r²SCAN+rVV10 predicts that orthorhombic zirconium nitride bromide [No. 59] has a V/N of 21.5 Å3/atom. Experiment gives it a volume of 21.37 Å³/atom (diffraction).
r²SCAN gives cubic Sc<sub>6</sub>Al<sub>2</sub>C [No. 225] a heat of formation of -0.50 eV per atom.
r²SCAN+U+rVV10 gives trigonal K<sub>3</sub>AgMn<sub>2</sub>Br<sub>8</sub> [No. 164] an average atomic basin volume of potassium from Bader analysis of 24.7 Å^3, an average atomic basin volume of silver from Bader analysis of 19.2 Å^3, an average atomic basin volume of manganese from Bader analysis of 14.8 Å^3 and an average atomic basin volume of bromine from Bader analysis of 42.6 Å^3.
r²SCAN predicts that MnInCrS4 [Imma] has a G-modulus of 33.1 GPa, a Young's modulus of 87.2 GPa, a Poisson's coefficient ν of 0.32, a crystal density of 4.10 g/cm3, a bulk modulus (K) of 79.3 GPa and a universal anisotropy of 0.48.
r²SCAN+rVV10 predicts that orthorhombic Hg<sub>3</sub>Se<sub>2</sub>S [No. 36] has a V/N of 27.8 Å3/atom.
r²SCAN+U gives rhombohedral InGa<sub>2</sub>NpI<sub>6</sub> [No. 146] a calculated bandgap of 2.05 eV.
r²SCAN+rVV10 predicts that triclinic C<sub>18</sub>H<sub>10</sub>F<sub>12</sub>I<sub>2</sub>N<sub>2</sub> [No. 2] has an effective mass of holes in the a direction of 7.7 m₀.
r²SCAN predicts that rhombohedral Mg<sub>2</sub>Pd<sub>3</sub>Sn<sub>2</sub> [No. 160] has an Im ε<sub>inter</sub> at ħω = 0.5 eV of 89, an Im ε<sub>inter</sub> at ħω = 0.75 eV of 33, an Im ε<sub>inter</sub> at ħω = 1 eV of 20, an Im ε<sub>inter</sub> at ħω = 1.25 eV of 17, an Im ε<sub>inter</sub> at ħω = 1.5 eV of 12 and an Im ε<sub>inter</sub> at ħω = 2 eV of 5.2.
r²SCAN predicts that Ti3Nb2B6 [Cmmm] has a ⟨ε<sub>2</sub>^inter⟩ (800–2500 nm) of 24.
r²SCAN+rVV10 gives Ba3SnAs3 [Pnma] a principal component of the electric field gradient at the tin site of -9.12 ×10²¹ V/m² and a quadrupole asymmetry parameter for tin of 0.33.
r²SCAN gives CaScIn [P63/mmc] a bulk modulus of 48 GPa.
r²SCAN predicts that cubic K<sub>2</sub>NaMgF<sub>6</sub> [No. 225] has a V/N of 14.3 Å3/atom.
r²SCAN predicts that tetragonal HfVSb [No. 139] has a V–Sb nearest-neighbor distance of 2.77 Å and a Hf–Sb nearest-neighbor distance of 2.88 Å.
r²SCAN gives the 99Ru Mössbauer resonance in monoclinic Ag3F7Ru [Cm] an isomer shift at Ru nuclei with respect to a metallic Ru absorber of -0.52 mm/s, a Ru quadrupole coupling constant of 1.47 mm/s, a principal component of the electric field gradient at the ruthenium site of 19.0 ×10²¹ V/m² and a quadrupole asymmetry parameter for ruthenium of 0.24.
HSE06 gives orthorhombic silicon(II) chloride [No. 62] a calculated lowest direct bandgap of 2.85 eV and a calculated energy gap including spin-orbit interaction of 2.77 eV.
r²SCAN predicts that tetragonal Ca<sub>2</sub>RhIr<sub>3</sub>Sb<sub>4</sub> [No. 115] has a G-modulus of 26.6 GPa, a Young's modulus of 74.3 GPa, a Poisson's coefficient ν of 0.40, a crystal density of 9.68 g/cm3, a bulk modulus (K) of 119 GPa and a universal anisotropy of 0.42.